| Crystal | Symmetry | Functional | Remark | Result | experiment |
|---|---|---|---|---|---|
| Cr2O6U | P-31m, trigonal | r2SCAN+rVV10 | - | average volume per atom 11.0 A^3/atom | volume 11.07 Å³/atom (diffraction) |
| BaBiLuO6Sr | P2_1, monoclinic | r2SCAN meta-GGA | - | K0 132 GPa | - |
| (010)-oriented CaCu surface | Cmcm, orthorhombic | r2SCAN meta-GGA | - | workfunction 2.45 eV | - |
| Fe9HfZr2 | R-3m, rhombohedral | r2SCAN meta-GGA | - | ΔEf -0.13 eV atom⁻¹ | - |
| Sr3AlO4F | I4/mcm | r2SCAN meta-GGA | - | calculated band gap 5.05 eV | - |
| AuI6K3 | P2_1/c, monoclinic | HSE06 hybrid DFT | - | calculated smallest direct gap 1.61 eV; calculated fundamental gap including spin–orbit effects 1.31 eV | - |
| alpha-NaFeO2-type HfN2Sr | - | r2SCAN meta-GGA | - | ρ 8.56 g/cm3; decomposition energy (negative if stable) 17 meV atom⁻¹; crystal binding energy relative to isolated atoms 6.03 eV atom⁻¹ | - |
| LiNdO4Ti | P4/nmm, tetragonal | DD-r2SCANH | 4f levels left out | offset of the lowest direct gap above the band gap computed with DD-r²SCANH 0.07 eV | - |